Q: What does rSCAN give for SrAl2Se4 [Cccm]?
A: The volume is 27.1 Å³ per atom.

Q: What does rev-vdW-DF2 give for orthorhombic Sn$_3$C$_2$Ge [Imm2]?
A: The formation energy is 0.66 eV per atom.

Task: estimate the DFT-PBEsol result for NbMo3 [Pm-3n].
Answer: volume 16.1 Å³ per atom

Q: What does HSE06@PBE give for hexagonal HfSiC$_2$ [P6$_3$mc] (-1.5% [11$\bar{2}$0] uniaxial strain)?
A: The theoretical smallest direct gap is 1.721 eV.

Task: estimate the DFT-PBEsol result for rutile MgF2 [P42/mnm] (+0.5% biaxial strain in the (001) plane).
Answer: static dielectric constant 5.3
In experiments on unstrained MgF2 (P42/mnm), the static permittivity is 5.289 (powder, 300 K, capacitance at 1 kHz).

Task: estimate the DFT-PBEsol result for orthorhombic SnSiO$_4$ [Imm2].
Answer: volume 21.0 Å³ per atom

Q: What does DFT (LDA) give for cubic BiPb$_2$ScO$_6$ [Fm$\bar{3}$m]?
A: The electron effective mass is 0.44 electron masses.

Q: What does PET-OMAD-S (machine-learned potential) give for monoclinic B$_3$Al$_2$NP$_4$ [Cm]?
A: The formation energy is -0.19 eV per atom.

Q: What does DFT-PBEsol give for pyrochlore lanthanum stannate?
A: The hole mass (harmonic mean over directions) is 1.058 m_e.

Task: estimate the DFT (LDA) result for monoclinic Zn$_2$GeSiN$_4$ [Pc] (-0.5% [001] uniaxial strain).
Answer: theoretical band gap 2.63 eV

Task: estimate the DFT-PBEsol result for rhombohedral AlGa$_2$N$_3$ [R3].
Answer: density 5.214 g/cm³, mean distance to the nearest neighbour 1.915 Å, lattice constant a 5.468 Å, lattice constant c 15.38 Å and mean distance from the Ga site to its 4 nearest neighbours 1.945 Å

Task: estimate the r2SCAN0 result for tetragonal Ga$_2$PAs [P$\bar{4}$m2].
Answer: theoretical smallest direct gap 2.666 eV
As measured, GaP0.5As0.5 (alloy, F-43m) has a smallest direct gap of 2.04 eV (polycrystal, 1e+17 carriers per cm³, 300 K, electroreflectance).

Task: estimate the DFT-PBEsol result for rhombohedral HgCdSeTe [R3m].
Answer: formation energy -0.31 eV per atom

Q: What does DFT-PBE give for RuRh [C2/m]?
A: The formation energy is 0.04 eV per atom.

Q: What does PET-MAD-S 1.6 (machine-learned potential) give for NbRh [Pmma] (+1.5% shear strain between [010] and [100])?
A: The energy relative to the unstrained cell is 0.526 meV/atom and the shear stress is 0.680 GPa.

Task: estimate the DFT-PBE result for rhombohedral MoLa$_2$O$_6$ [R$\bar{3}$].
Answer: density 4.239 g/cm³, mean distance to the nearest neighbour 2.021 Å, lattice constant a 6.410 Å, lattice constant c 15.52 Å and mean distance from the Mo site to its 6 nearest neighbours 1.932 Å

Q: What does PET-MAD-S 1.6+D3(BJ) (machine-learned potential) give for rhombohedral Al$_4$Sc$_3$YN$_8$ [R$\bar{3}$m]?
A: The lowest optical phonon at the zone centre (negative if imaginary) is 165.3 cm⁻¹.

Q: What does DFT-PBE give for trigonal NiPtCu$_2$ [P3m1]?
A: The resistivity times mean free path, ρλ (mean over directions) is 7.436 10⁻¹⁶ Ω m², the resistivity times mean free path, ρλ (in the basal plane) is 6.365 10⁻¹⁶ Ω m² and the resistivity times mean free path, ρλ (along c) is 11.21 10⁻¹⁶ Ω m².

Q: What does DFT-PBE give for cubic strontium hafnate (remark: without LO-TO splitting)?
A: The highest zone-center phonon is 567 cm⁻¹.

Q: What does DFT-HSE06 give for tetragonal TaSbO$_5$ [I4mm]?
A: The theoretical band gap is 3.73 eV.

Task: estimate the DFT-r2SCAN result for tetragonal Pb$_2$BiNaO$_6$ [P4mm].
Answer: volume 16.0 Å³ per atom

Q: What does DFT-PBE give for cubic NiHfSi [F$\bar{4}$3m] (at a pressure of 4 GPa)?
A: The lowest optical phonon at the zone centre (negative if imaginary) is 245.9 cm⁻¹ and the birefringence (extraordinary less ordinary index) is 0.000.

Q: What does DFT-PBE give for CoNi3Si4 [Pm] (at 12 GPa)?
A: The volume is 11.4 Å³ per atom.

Q: What does DFT-HSE06 give for an isolated sheet of mercuric iodide (HgI$_2$)?
A: The electron affinity is 3.93 eV.

Task: estimate the PET-MAD-S 1.6 (machine-learned potential) result for ZrTi2Ta2N5 [R3m].
Answer: bulk modulus 239 GPa

Task: estimate the PET-OMat-S (machine-learned potential) result for trigonal TlInNSb [P3m1].
Answer: formation energy 0.24 eV per atom

Q: What does DFT-PBEsol give for PdNi6 [Immm]?
A: The lattice constant a is 2.528 Å, the lattice constant b is 3.460 Å, the lattice constant c is 17.68 Å, the density is 9.848 g/cm³, the mean distance to the nearest neighbour is 2.433 Å and the shortest distance from Ni to its first shell of neighbours is 2.414 Å.

Q: What does DFT (LDA) give for Ba2ZrTiO6 [Fm-3m] (+1% uniaxial strain along [001]) (remark: doubtful)?
A: The hole mass (harmonic mean over directions) is 1.183 m_e.

Q: What does DFT-PBE give for an isolated sheet of tungsten diselenide (WSe$_2$)?
A: The theoretical band gap is 0.00 eV.

Task: estimate the DFT-PBEsol result for GeSi2 [Cm].
Answer: lattice constant a 20.26 Å, lattice constant b 3.904 Å, lattice constant c 6.754 Å, density 3.397 g/cm³, mean distance to the nearest neighbour 2.372 Å and β of the conventional cell 109.4 °

Q: What does WC give for Sn3GeO8 [Cmmm]?
A: The theoretical band gap is 0.53 eV.

Q: What does PET-OMAD-S (machine-learned potential) give for monoclinic Hf$_8$C$_3$N$_3$ [C2/m]?
A: The volume is 13.5 Å³ per atom.